DFT results

Cd2 La5 Sr1 (space group P4/mmm) was studied in PET-OMat, harmonic (on a structure that the potential relaxed and DFT didn't), where its lowest zone-center optical phonon frequency (MLIP, imaginary shown as negative) equals 33 cm-1, its highest Γ-point phonon frequency without LO-TO splitting (machine-learning potential) equals 105 cm-1, its lowest phonon frequency at cell-doubling wavevectors from a machine-learning potential (negative if imaginary) equals -5 cm-1 and its phonon ω_max (MLIP) equals 121 cm-1.
Within a learned potential, harmonic, on a structure that the potential relaxed and DFT didn't, ordered Na1.5Li0.5BeF4 (space group C2/c) is found to have a lowest zone-center optical phonon frequency (MLIP, imaginary shown as negative) of 62 cm-1, a lowest phonon frequency at cell-doubling wavevectors from a machine-learning potential (negative if imaginary) of -12 cm-1 and a phonon ω_max (MLIP) of 1001 cm-1.
Cl2 H2 O1 Sn1 (space group P2_12_12_1) was studied in a learned potential, harmonic, on a structure that the potential relaxed and DFT didn't, where its lowest zone-center optical phonon frequency (MLIP, imaginary shown as negative) equals 32 cm-1, its highest Γ-point phonon frequency without LO-TO splitting (machine-learning potential) equals 3737 cm-1, its lowest phonon frequency at cell-doubling wavevectors from a machine-learning potential (negative if imaginary) equals 20 cm-1, its largest imaginary phonon frequency from a machine-learning potential (given as negative, 0 if none) equals 0 cm-1, its phonon ω_max (MLIP) equals 3739 cm-1 and its ⟨ω_ph⟩ (ML potential) equals 677 cm-1.
Within a learned potential, harmonic, on a structure that the potential relaxed and DFT didn't, K2PtTe2 (space group Immm) (element: Te) is found to have a lowest zone-center optical phonon frequency (MLIP, imaginary shown as negative) of 49 cm-1, a highest Γ-point phonon frequency without LO-TO splitting (machine-learning potential) of 189 cm-1, a lowest phonon frequency at cell-doubling wavevectors from a machine-learning potential (negative if imaginary) of 18 cm-1, a largest imaginary phonon frequency from a machine-learning potential (given as negative, 0 if none) of 0 cm-1, a phonon ω_max (MLIP) of 194 cm-1 and a ⟨ω_ph⟩ (ML potential) of 109 cm-1.
Within a learned potential, harmonic, on a structure that the potential relaxed and DFT didn't, B1 F4 Na1 (space group Pmn2_1) is found to have a lowest zone-center optical phonon frequency (MLIP, imaginary shown as negative) of 66 cm-1, a highest Γ-point phonon frequency without LO-TO splitting (machine-learning potential) of 1122 cm-1, a lowest phonon frequency at cell-doubling wavevectors from a machine-learning potential (negative if imaginary) of 27 cm-1, a largest imaginary phonon frequency from a machine-learning potential (given as negative, 0 if none) of 0 cm-1, a phonon ω_max (MLIP) of 1224 cm-1 and a ⟨ω_ph⟩ (ML potential) of 421 cm-1.
Ag1 Be1 Sc2 (space group Fm-3m) was studied in a learned potential, harmonic, on a structure that the potential relaxed and DFT didn't, where its lowest zone-center optical phonon frequency (MLIP, imaginary shown as negative) equals 118 cm-1, its highest Γ-point phonon frequency without LO-TO splitting (machine-learning potential) equals 311 cm-1, its lowest phonon frequency at cell-doubling wavevectors from a machine-learning potential (negative if imaginary) equals 9 cm-1, its largest imaginary phonon frequency from a machine-learning potential (given as negative, 0 if none) equals 0 cm-1, its phonon ω_max (MLIP) equals 346 cm-1 and its ⟨ω_ph⟩ (ML potential) equals 191 cm-1.
Within a learned potential, harmonic, on a structure that the potential relaxed and DFT didn't, Au1 H1 Pd1 Pt1 (space group I4mm) (element: H) is found to have a lowest zone-center optical phonon frequency (MLIP, imaginary shown as negative) of 86 cm-1, a highest Γ-point phonon frequency without LO-TO splitting (machine-learning potential) of 1162 cm-1, a lowest phonon frequency at cell-doubling wavevectors from a machine-learning potential (negative if imaginary) of 41 cm-1, a largest imaginary phonon frequency from a machine-learning potential (given as negative, 0 if none) of 0 cm-1, a phonon ω_max (MLIP) of 1184 cm-1 and a ⟨ω_ph⟩ (ML potential) of 251 cm-1.
Within a learned potential, harmonic, on a structure that the potential relaxed and DFT didn't, Hf4ZrH5 (space group I-4m2) (element: H) is found to have a lowest zone-center optical phonon frequency (MLIP, imaginary shown as negative) of 63 cm-1, a highest Γ-point phonon frequency without LO-TO splitting (machine-learning potential) of 1374 cm-1, a lowest phonon frequency at cell-doubling wavevectors from a machine-learning potential (negative if imaginary) of 34 cm-1, a largest imaginary phonon frequency from a machine-learning potential (given as negative, 0 if none) of 0 cm-1, a phonon ω_max (MLIP) of 1389 cm-1 and a ⟨ω_ph⟩ (ML potential) of 701 cm-1.
La1 O9 P3 (space group C2/m) was studied in a learned potential, harmonic, on a structure that the potential relaxed and DFT didn't, where its lowest zone-center optical phonon frequency (MLIP, imaginary shown as negative) equals -30 cm-1, its highest Γ-point phonon frequency without LO-TO splitting (machine-learning potential) equals 1288 cm-1, its lowest phonon frequency at cell-doubling wavevectors from a machine-learning potential (negative if imaginary) equals -37 cm-1, its largest imaginary phonon frequency from a machine-learning potential (given as negative, 0 if none) equals -39 cm-1 and its phonon ω_max (MLIP) equals 1380 cm-1.
Within a learned potential, harmonic, on a structure that the potential relaxed and DFT didn't, As1 Cd1 Sb7 (space group P3m1) is found to have a lowest zone-center optical phonon frequency (MLIP, imaginary shown as negative) of 22 cm-1, a highest Γ-point phonon frequency without LO-TO splitting (machine-learning potential) of 165 cm-1, a lowest phonon frequency at cell-doubling wavevectors from a machine-learning potential (negative if imaginary) of 22 cm-1, a largest imaginary phonon frequency from a machine-learning potential (given as negative, 0 if none) of 0 cm-1, a phonon ω_max (MLIP) of 165 cm-1 and a ⟨ω_ph⟩ (ML potential) of 95 cm-1.
Within a learned potential, harmonic, on a structure that the potential relaxed and DFT didn't, Sc3RuRh2Sn3 (space group P-62m) (element: Sn) is found to have a lowest zone-center optical phonon frequency (MLIP, imaginary shown as negative) of 97 cm-1, a highest Γ-point phonon frequency without LO-TO splitting (machine-learning potential) of 257 cm-1, a lowest phonon frequency at cell-doubling wavevectors from a machine-learning potential (negative if imaginary) of 63 cm-1, a largest imaginary phonon frequency from a machine-learning potential (given as negative, 0 if none) of 0 cm-1, a phonon ω_max (MLIP) of 279 cm-1 and a ⟨ω_ph⟩ (ML potential) of 164 cm-1.
Within PET-MAD, harmonic (on a structure that the potential relaxed and DFT didn't), Au1 La1 Pt4 (space group Cmmm) (element: La) is found to have a lowest zone-center optical phonon frequency (MLIP, imaginary shown as negative) of 38 cm-1, a highest Γ-point phonon frequency without LO-TO splitting (machine-learning potential) of 207 cm-1, a lowest phonon frequency at cell-doubling wavevectors from a machine-learning potential (negative if imaginary) of 18 cm-1, a largest imaginary phonon frequency from a machine-learning potential (given as negative, 0 if none) of 0 cm-1, a phonon ω_max (MLIP) of 225 cm-1 and a ⟨ω_ph⟩ (ML potential) of 102 cm-1.
Ce1 N1 Pd1 (space group P4/nmm) was studied in a learned potential, harmonic, on a structure that the potential relaxed and DFT didn't, where its lowest zone-center optical phonon frequency (MLIP, imaginary shown as negative) equals 46 cm-1, its highest Γ-point phonon frequency without LO-TO splitting (machine-learning potential) equals 531 cm-1, its lowest phonon frequency at cell-doubling wavevectors from a machine-learning potential (negative if imaginary) equals -21 cm-1, its largest imaginary phonon frequency from a machine-learning potential (given as negative, 0 if none) equals -21 cm-1 and its phonon ω_max (MLIP) equals 663 cm-1.
Al1 As2 Ba3 Ga3 O14 (space group P321) was studied in a learned potential, harmonic, on a structure that the potential relaxed and DFT didn't, where its lowest zone-center optical phonon frequency (MLIP, imaginary shown as negative) equals -35 cm-1, its highest Γ-point phonon frequency without LO-TO splitting (machine-learning potential) equals 894 cm-1, its lowest phonon frequency at cell-doubling wavevectors from a machine-learning potential (negative if imaginary) equals -55 cm-1, its largest imaginary phonon frequency from a machine-learning potential (given as negative, 0 if none) equals -55 cm-1 and its phonon ω_max (MLIP) equals 935 cm-1.
Ba2 Pd1 (space group R-3m) was studied in a learned potential, harmonic, on a structure that the potential relaxed and DFT didn't, where its lowest zone-center optical phonon frequency (MLIP, imaginary shown as negative) equals 61 cm-1, its highest Γ-point phonon frequency without LO-TO splitting (machine-learning potential) equals 97 cm-1, its lowest phonon frequency at cell-doubling wavevectors from a machine-learning potential (negative if imaginary) equals 16 cm-1, its largest imaginary phonon frequency from a machine-learning potential (given as negative, 0 if none) equals 0 cm-1, its phonon ω_max (MLIP) equals 104 cm-1 and its ⟨ω_ph⟩ (ML potential) equals 71 cm-1.
Within PET-MAD, harmonic (on a structure that the potential relaxed and DFT didn't), Cu1 Se1 (space group Pa-3) (element: Cu) is found to have a lowest zone-center optical phonon frequency (MLIP, imaginary shown as negative) of 34 cm-1, a highest Γ-point phonon frequency without LO-TO splitting (machine-learning potential) of 226 cm-1, a lowest phonon frequency at cell-doubling wavevectors from a machine-learning potential (negative if imaginary) of 30 cm-1, a largest imaginary phonon frequency from a machine-learning potential (given as negative, 0 if none) of 0 cm-1, a phonon ω_max (MLIP) of 228 cm-1 and a ⟨ω_ph⟩ (ML potential) of 137 cm-1. When Cu1 Se1 (hexagonal Cu1 Se1, P63/mmc) is measured, the highest zone-centre phonon is 262 cm⁻¹ (powder, micro-Raman spectroscopy).
Ni2 Pt3 Y1 (space group Imma) (element: Y) was studied in a learned potential, harmonic, on a structure that the potential relaxed and DFT didn't, where its lowest zone-center optical phonon frequency (MLIP, imaginary shown as negative) equals 18 cm-1, its highest Γ-point phonon frequency without LO-TO splitting (machine-learning potential) equals 307 cm-1, its lowest phonon frequency at cell-doubling wavevectors from a machine-learning potential (negative if imaginary) equals 9 cm-1, its largest imaginary phonon frequency from a machine-learning potential (given as negative, 0 if none) equals 0 cm-1, its phonon ω_max (MLIP) equals 318 cm-1 and its ⟨ω_ph⟩ (ML potential) equals 149 cm-1.
Within PET-OMAD, harmonic (on a structure that the potential relaxed and DFT didn't), As1 Na1 Rb2 (space group Cmcm) (element: Na) is found to have a lowest zone-center optical phonon frequency (MLIP, imaginary shown as negative) of 47 cm-1, a highest Γ-point phonon frequency without LO-TO splitting (machine-learning potential) of 247 cm-1, a lowest phonon frequency at cell-doubling wavevectors from a machine-learning potential (negative if imaginary) of 24 cm-1, a largest imaginary phonon frequency from a machine-learning potential (given as negative, 0 if none) of 0 cm-1, a phonon ω_max (MLIP) of 250 cm-1 and a ⟨ω_ph⟩ (ML potential) of 86 cm-1.
Within a learned potential, harmonic, on a structure that the potential relaxed and DFT didn't, Al3 B1 Na4 S8 (space group P-4) is found to have a lowest zone-center optical phonon frequency (MLIP, imaginary shown as negative) of 19 cm-1, a highest Γ-point phonon frequency without LO-TO splitting (machine-learning potential) of 635 cm-1, a lowest phonon frequency at cell-doubling wavevectors from a machine-learning potential (negative if imaginary) of -12 cm-1 and a phonon ω_max (MLIP) of 662 cm-1.
LiCa2IO6 (space group R-3) was studied in a learned potential, harmonic, on a structure that the potential relaxed and DFT didn't, where its lowest zone-center optical phonon frequency (MLIP, imaginary shown as negative) equals 27 cm-1, its highest Γ-point phonon frequency without LO-TO splitting (machine-learning potential) equals 762 cm-1, its lowest phonon frequency at cell-doubling wavevectors from a machine-learning potential (negative if imaginary) equals 40 cm-1, its largest imaginary phonon frequency from a machine-learning potential (given as negative, 0 if none) equals 0 cm-1, its phonon ω_max (MLIP) equals 814 cm-1 and its ⟨ω_ph⟩ (ML potential) equals 371 cm-1.
Na3VO4 (space group P-421c) was studied in a learned potential, harmonic, on a structure that the potential relaxed and DFT didn't, where its lowest zone-center optical phonon frequency (MLIP, imaginary shown as negative) equals 42 cm-1, its highest Γ-point phonon frequency without LO-TO splitting (machine-learning potential) equals 909 cm-1, its lowest phonon frequency at cell-doubling wavevectors from a machine-learning potential (negative if imaginary) equals 37 cm-1, its largest imaginary phonon frequency from a machine-learning potential (given as negative, 0 if none) equals 0 cm-1, its phonon ω_max (MLIP) equals 937 cm-1 and its ⟨ω_ph⟩ (ML potential) equals 325 cm-1.
KRhTe2 (space group P-3m1) (element: Te) was studied in a learned potential, harmonic, on a structure that the potential relaxed and DFT didn't, where its lowest zone-center optical phonon frequency (MLIP, imaginary shown as negative) equals 96 cm-1, its highest Γ-point phonon frequency without LO-TO splitting (machine-learning potential) equals 212 cm-1, its lowest phonon frequency at cell-doubling wavevectors from a machine-learning potential (negative if imaginary) equals 31 cm-1, its largest imaginary phonon frequency from a machine-learning potential (given as negative, 0 if none) equals 0 cm-1, its phonon ω_max (MLIP) equals 214 cm-1 and its ⟨ω_ph⟩ (ML potential) equals 136 cm-1.
ThBC (space group C2/m) was studied in PET-MAD, harmonic, on a structure that the potential relaxed and DFT didn't, where its lowest zone-center optical phonon frequency (MLIP, imaginary shown as negative) equals 98 cm-1, its highest Γ-point phonon frequency without LO-TO splitting (machine-learning potential) equals 1271 cm-1, its lowest phonon frequency at cell-doubling wavevectors from a machine-learning potential (negative if imaginary) equals 64 cm-1, its largest imaginary phonon frequency from a machine-learning potential (given as negative, 0 if none) equals 0 cm-1, its phonon ω_max (MLIP) equals 1271 cm-1 and its ⟨ω_ph⟩ (ML potential) equals 395 cm-1.
H1 In1 S2 (space group Pmn2_1) was studied in a learned potential, harmonic, on a structure that the potential relaxed and DFT didn't, where its lowest zone-center optical phonon frequency (MLIP, imaginary shown as negative) equals 58 cm-1, its highest Γ-point phonon frequency without LO-TO splitting (machine-learning potential) equals 2445 cm-1, its lowest phonon frequency at cell-doubling wavevectors from a machine-learning potential (negative if imaginary) equals 33 cm-1, its largest imaginary phonon frequency from a machine-learning potential (given as negative, 0 if none) equals 0 cm-1, its phonon ω_max (MLIP) equals 2489 cm-1 and its ⟨ω_ph⟩ (ML potential) equals 445 cm-1.
Within a learned potential, harmonic, on a structure that the potential relaxed and DFT didn't, Na1 O3 Rb1 Si1 (space group Cc) is found to have a lowest zone-center optical phonon frequency (MLIP, imaginary shown as negative) of 52 cm-1, a highest Γ-point phonon frequency without LO-TO splitting (machine-learning potential) of 1051 cm-1, a lowest phonon frequency at cell-doubling wavevectors from a machine-learning potential (negative if imaginary) of -33 cm-1, a largest imaginary phonon frequency from a machine-learning potential (given as negative, 0 if none) of -33 cm-1 and a phonon ω_max (MLIP) of 1117 cm-1.
Within PET-MAD, harmonic (on a structure that the potential relaxed and DFT didn't), Ni1 Pb1 Sn1 Sr1 (space group Cmcm) is found to have a lowest zone-center optical phonon frequency (MLIP, imaginary shown as negative) of 17 cm-1, a highest Γ-point phonon frequency without LO-TO splitting (machine-learning potential) of 197 cm-1, a lowest phonon frequency at cell-doubling wavevectors from a machine-learning potential (negative if imaginary) of 14 cm-1, a largest imaginary phonon frequency from a machine-learning potential (given as negative, 0 if none) of 0 cm-1, a phonon ω_max (MLIP) of 207 cm-1 and a ⟨ω_ph⟩ (ML potential) of 109 cm-1.
Within PET-OMat, harmonic (on a structure that the potential relaxed and DFT didn't), TaH (space group F-43m) (element: H) is found to have a lowest zone-center optical phonon frequency (MLIP, imaginary shown as negative) of 1304 cm-1, a highest Γ-point phonon frequency without LO-TO splitting (machine-learning potential) of 1304 cm-1, a lowest phonon frequency at cell-doubling wavevectors from a machine-learning potential (negative if imaginary) of 74 cm-1, a largest imaginary phonon frequency from a machine-learning potential (given as negative, 0 if none) of -46 cm-1 and a phonon ω_max (MLIP) of 1378 cm-1.
Within a learned potential, harmonic, on a structure that the potential relaxed and DFT didn't, Mo3 Si1 Te3 (space group P6_3/m) (element: Te) is found to have a lowest zone-center optical phonon frequency (MLIP, imaginary shown as negative) of 63 cm-1, a highest Γ-point phonon frequency without LO-TO splitting (machine-learning potential) of 391 cm-1, a lowest phonon frequency at cell-doubling wavevectors from a machine-learning potential (negative if imaginary) of 34 cm-1, a largest imaginary phonon frequency from a machine-learning potential (given as negative, 0 if none) of 0 cm-1, a phonon ω_max (MLIP) of 404 cm-1 and a ⟨ω_ph⟩ (ML potential) of 183 cm-1.
Within a learned potential, harmonic, on a structure that the potential relaxed and DFT didn't, F13 Li1 Na4 Zr2 (space group C2/m) (element: Li) is found to have a lowest zone-center optical phonon frequency (MLIP, imaginary shown as negative) of -49 cm-1, a highest Γ-point phonon frequency without LO-TO splitting (machine-learning potential) of 596 cm-1, a lowest phonon frequency at cell-doubling wavevectors from a machine-learning potential (negative if imaginary) of -99 cm-1, a largest imaginary phonon frequency from a machine-learning potential (given as negative, 0 if none) of -99 cm-1 and a phonon ω_max (MLIP) of 628 cm-1.
Ag1 Au5 (space group P4/mmm) was studied in PET-MAD, harmonic (on a structure that the potential relaxed and DFT didn't), where its lowest zone-center optical phonon frequency (MLIP, imaginary shown as negative) equals 35 cm-1, its highest Γ-point phonon frequency without LO-TO splitting (machine-learning potential) equals 143 cm-1, its lowest phonon frequency at cell-doubling wavevectors from a machine-learning potential (negative if imaginary) equals 17 cm-1, its largest imaginary phonon frequency from a machine-learning potential (given as negative, 0 if none) equals 0 cm-1, its phonon ω_max (MLIP) equals 151 cm-1 and its ⟨ω_ph⟩ (ML potential) equals 85 cm-1.
Within a learned potential, harmonic, on a structure that the potential relaxed and DFT didn't, Na2BeN4 (space group Aea2) is found to have a lowest zone-center optical phonon frequency (MLIP, imaginary shown as negative) of 45 cm-1, a highest Γ-point phonon frequency without LO-TO splitting (machine-learning potential) of 2120 cm-1, a lowest phonon frequency at cell-doubling wavevectors from a machine-learning potential (negative if imaginary) of 24 cm-1, a largest imaginary phonon frequency from a machine-learning potential (given as negative, 0 if none) of 0 cm-1, a phonon ω_max (MLIP) of 2146 cm-1 and a ⟨ω_ph⟩ (ML potential) of 487 cm-1.
As2 Cd1 Si1 (space group I-42d) was studied in PET-OMAD, harmonic (on a structure that the potential relaxed and DFT didn't), where its lowest zone-center optical phonon frequency (MLIP, imaginary shown as negative) equals 43 cm-1, its highest Γ-point phonon frequency without LO-TO splitting (machine-learning potential) equals 378 cm-1, its lowest phonon frequency at cell-doubling wavevectors from a machine-learning potential (negative if imaginary) equals 43 cm-1, its largest imaginary phonon frequency from a machine-learning potential (given as negative, 0 if none) equals 0 cm-1, its phonon ω_max (MLIP) equals 398 cm-1 and its ⟨ω_ph⟩ (ML potential) equals 192 cm-1.